Computed values

DFT-PBEsol predicts that SrGaGeH (space group P3m1) ((0001) biaxial strain, ε = +1%) has a lattice constant a of 4.240 Å, a lattice constant c of 4.825 Å, a density of 5.106 g/cm³, a mean distance to the nearest neighbour of 2.121 Å, a shortest distance from Ga to its first shell of neighbours of 1.745 Å and a longest distance from Ga to its first shell of neighbours of 1.745 Å.
DFT-PBEsol gives TiTaMo2 (space group P4mm) a lattice constant a of 3.141 Å, a lattice constant c of 6.465 Å, a density of 10.95 g/cm³ and a mean distance to the nearest neighbour of 2.716 Å.
DFT-PBEsol predicts that anatase (titania) ((001) biaxial strain, ε = +2%) has a lattice constant a of 3.849 Å, a lattice constant c of 9.298 Å, a density of 3.851 g/cm³, a mean distance to the nearest neighbour of 1.958 Å, a shortest distance from O to its first shell of neighbours of 1.958 Å and a longest distance from O to its first shell of neighbours of 1.963 Å. In experiments on unstrained TiO2 (anatase, I41/amd), a = 3.785, c = 9.514 Å and the density is 3.9 g/cm³ (theoretical density).
DFT-PBEsol predicts that rubidium (space group Im-3m) (under 6 GPa) has a lattice constant a of 4.469 Å, a density of 3.180 g/cm³, a mean distance to the nearest neighbour of 3.870 Å, a shortest distance from Rb to its first shell of neighbours of 3.870 Å, a longest distance from Rb to its first shell of neighbours of 3.870 Å and a change in volume of -48.35 %. Experimentally, Rb (Im-3m) at ambient pressure has a = 5.59 Å (12 K). Experimentally, Rb (cubic, Im-3m) at ambient pressure has a density of 1.53 g/cm³.
DFT-PBEsol predicts that B2AsSb (space group P-4m2) has a lattice constant a of 3.535 Å, a lattice constant c of 5.022 Å, a density of 5.777 g/cm³, a mean distance to the nearest neighbour of 2.140 Å, a shortest distance from Sb to its first shell of neighbours of 2.228 Å and a longest distance from Sb to its first shell of neighbours of 2.228 Å.
DFT-PBEsol predicts that NiCu3 (space group Pmmm) has a lattice constant a of 2.509 Å, a lattice constant b of 3.502 Å, a lattice constant c of 5.019 Å, a density of 9.390 g/cm³ and a mean distance to the nearest neighbour of 2.484 Å.
DFT-PBEsol predicts that lanthanum aluminum germanide (space group I4_1md) ((001) biaxial strain, ε = +1.2%) has a lattice constant a of 4.361 Å, a lattice constant c of 14.63 Å, a density of 5.692 g/cm³, a mean distance to the nearest neighbour of 2.723 Å, a shortest distance from Al to its first shell of neighbours of 2.454 Å and a longest distance from Al to its first shell of neighbours of 2.491 Å. When unstrained LaAlGe (I41md) is measured, a = 4.336, c = 14.828 Å (diffraction).
DFT-PBEsol gives rock salt rubidium iodide (space group Fm-3m) a lattice constant a of 7.294 Å, a density of 3.635 g/cm³, a mean distance to the nearest neighbour of 3.647 Å and a mean distance from I to its 6 nearest neighbours of 3.647 Å. In the lab, it shows a = 7.342 Å (NaCl structure, 300 K) and a density of 3.554 g/cm³.
DFT-PBEsol predicts that alane (space group R-3c) ((0001) biaxial strain, ε = +1.5%) has a lattice constant a of 4.409 Å, a lattice constant c of 11.72 Å, a density of 1.515 g/cm³, a mean distance to the nearest neighbour of 1.727 Å, a shortest distance from Al to its first shell of neighbours of 1.727 Å and a longest distance from Al to its first shell of neighbours of 1.727 Å. In experiments on unstrained AlH3 (R-3c), the density is 1.48 g/cm³. In experiments on unstrained AlH3 (α, R-3c), a = 4.449, c = 11.804 Å.
DFT-r2SCAN predicts that T2-MgAl2C2 has a lattice constant a of 3.369 Å, a lattice constant c of 5.773 Å, a density of 2.993 g/cm³ and a mean distance to the nearest neighbour of 2.099 Å. When MgAl2C2 (P-3m1) is measured, a = 3.377, c = 5.807 Å (single crystal, single-crystal X-ray diffraction).
DFT-r2SCAN predicts that tetragonal hafnium dihydride has a lattice constant a of 3.457 Å, a lattice constant c of 4.298 Å, a density of 11.67 g/cm³ and a mean distance to the nearest neighbour of 2.035 Å. Measurements on it find a = 4.882 Å (tetragonal, 298 K, face-centred tetragonal cell) and a density of 11.4 g/cm³.
rev-vdW-DF2 gives boron nitride (space group Fmm2) ((010) biaxial strain, ε = -3%) a lattice constant a of 2.438 Å, a lattice constant b of 6.556 Å, a lattice constant c of 4.216 Å, a density of 2.446 g/cm³, a mean distance to the nearest neighbour of 1.406 Å and a shortest distance from B to its first shell of neighbours of 1.406 Å. In experiments on unstrained BN (cubic, F-43m), the density is 3.47 g/cm³ (298 K).
DFT-PBEsol gives Ga2AlP2As (space group I-4m2) a lattice constant a of 3.911 Å, a lattice constant c of 16.52 Å, a density of 3.986 g/cm³ and a mean distance to the nearest neighbour of 2.382 Å.
DFT-PBEsol predicts that layered LCO (space group R-3m) ((0001) biaxial strain, ε = +1.2%) has a lattice constant a of 2.849 Å, a lattice constant c of 13.69 Å, a density of 5.067 g/cm³, a mean distance to the nearest neighbour of 1.961 Å, a shortest distance from Co to its first shell of neighbours of 1.917 Å and a longest distance from Co to its first shell of neighbours of 1.917 Å. As measured, unstrained LiCoO2 (layered rhombohedral, R-3m) has a density of 5.05 g/cm³. As measured, unstrained LiCoO2 (layered, R-3m) has a = 2.82, c = 14.06 Å.
DFT-PBEsol gives AlB2-type ZrB2 (space group P6/mmm) (at 2.5 GPa) a lattice constant a of 3.145 Å, a lattice constant c of 3.495 Å, a density of 6.260 g/cm³, a mean distance to the nearest neighbour of 2.050 Å, a shortest distance from B to its first shell of neighbours of 1.816 Å and a longest distance from B to its first shell of neighbours of 1.816 Å. When ZrB2 (AlB2 type, P6/mmm) at ambient pressure is measured, the density is 6.09 g/cm³ (X-ray density). When ZrB2 (P6/mmm) at ambient pressure is measured, a = 3.17, c = 3.53 Å.
DFT-PBEsol predicts that zinc blende gallium(III) arsenide has a lattice constant a of 5.664 Å, a density of 5.287 g/cm³, a mean distance to the nearest neighbour of 2.453 Å and a mean distance from As to its 4 nearest neighbours of 2.453 Å. Experiment gives GaAs (F-43m) a = 5.653 Å (zincblende, 300 K) and a density of 5.31 g/cm³ (crystalline).